First-principles data

At the r2SCAN level, Ba3Nb4O12 [Im-3m] shows a volume of 14.0 Å³/atom.

According to r2SCAN, AlH6Na3 [P21/c] has a volume of 11.2 Å³/atom. In experiments on it, the volume is 11.48 Å³/atom (diffraction).

According to PBEsol, Cs13Fe2O5 [P321] has a volume of 63.9 Å³/atom.

At the r2SCAN level, BaN6 [I422] shows a volume of 17.2 Å³/atom.